| compound | symmetry | method | remark | result | experiment |
|---|---|---|---|---|---|
| Ce3Pd3Bi4 | I-43d | rev-vdW-DF2 | - | spin moment of cerium 0.00 μ_B | - |
| CaC2-type cerium dicarbide | - | optB88-vdW | - | spin moment of cerium 0.00 μ_B | ordered moment 1.74 μB (for Ce, 5 K, neutron powder diffraction) |
| cerium hexaboride | Pm3̄m, no. 221 | BEEF-vdW | - | spin moment of cerium 0.97 μ_B | ordered moment 0.7 μB (CaB6 type, for Ce, 1.3 K) |
| CeCoIn₅ | P4/mmm, no. 123 | LDA | - | spin moment of cerium 0.46 μ_B; spin moment of cobalt 0.01 μ_B | - |
| Ce₃Ga₃Ge₂O₁₀S₃ | P6̄2c, no. 190 | LAK | - | spin moment of cerium 0.94 μ_B | - |
| CeRu₂Si₂ | I4/mmm, no. 139 | BEEF-vdW | - | spin moment of cerium 0.00 μ_B | - |
| cubic Laves phase CePt₂ | - | rev-vdW-DF2 | - | spin moment of cerium 0.69 μ_B | - |
| Tl2CeP2S7 | P21/c | PBEsol | - | spin moment of cerium 0.91 μ_B | - |
| CeCu₂Si₂ | I4/mmm, no. 139 | r2SCAN+D4 | - | spin moment of cerium 0.78 μ_B | ordered moment 0.1 μB (for Ce, spin-density wave, stoichiometric, approximate, neutron scattering) |
| C15 Laves phase CeIr₂ | - | BEEF-vdW | - | spin moment of cerium 0.00 μ_B | - |
| α-AlCe₃ | - | BLYP | - | spin moment of cerium 0.73 μ_B | - |
| C₂CeNi | Amm2, no. 38 | vdW-DF2 | - | spin moment of cerium 0.91 μ_B | ordered moment 0.25 μB (orthorhombic C2CeNi type, for Ce, neutron diffraction) |
| CeSn3 | Pm-3m | B3LYP | - | spin moment of cerium 1.02 μ_B | - |
| CePt | Cmcm, no. 63 | LAK | - | spin moment of cerium 1.14 μ_B | - |
| filled skutterudite CeOs₄P₁₂ | - | LDA | - | spin moment of cerium 0.00 μ_B | - |
| filled skutterudite CeFe4P12 | Im-3 | AM05 | - | spin moment of cerium 0.00 μ_B | - |
| CeIn₅Rh | P4/mmm, no. 123 | B3LYP | - | spin moment of cerium 1.00 μ_B | ordered moment 0.8 μB (for Ce, approximate value) |
| CeS | Fm-3m | rVV10 | - | spin moment of cerium 0.68 μ_B | ordered moment 0.57 μB (for Ce, at a low temperature) |
| Ce₇Ni₃ | P6₃mc, no. 186 | r2SCAN+D3 | it relaxed far from the starting structure | spin moment of cerium 0.43 μ_B | - |
| NaCl-type cerium nitride | - | PBE | - | spin moment of cerium 0.30 μ_B | - |
| Al₃CeNi₂ | P6/mmm, no. 191 | PBE | - | spin moment of cerium 0.00 μ_B | - |
| monazite-type cerium phosphate | - | r2SCAN+rVV10 | - | spin moment of cerium 0.95 μ_B | - |
| CeClMoO₄ | Pc, no. 7 | r2SCAN | - | spin moment of cerium 0.93 μ_B; spin moment of molybdenum 0.01 μ_B | - |
| CeB4 | P4/mbm | PBE0 | - | spin moment of cerium 0.00 μ_B | - |
| CeIn₃ | Pm3̄m, no. 221 | vdW-DF3-opt2 | - | spin moment of cerium 0.80 μ_B | ordered moment 0.65 μB (AuCu3 type, for Ce) |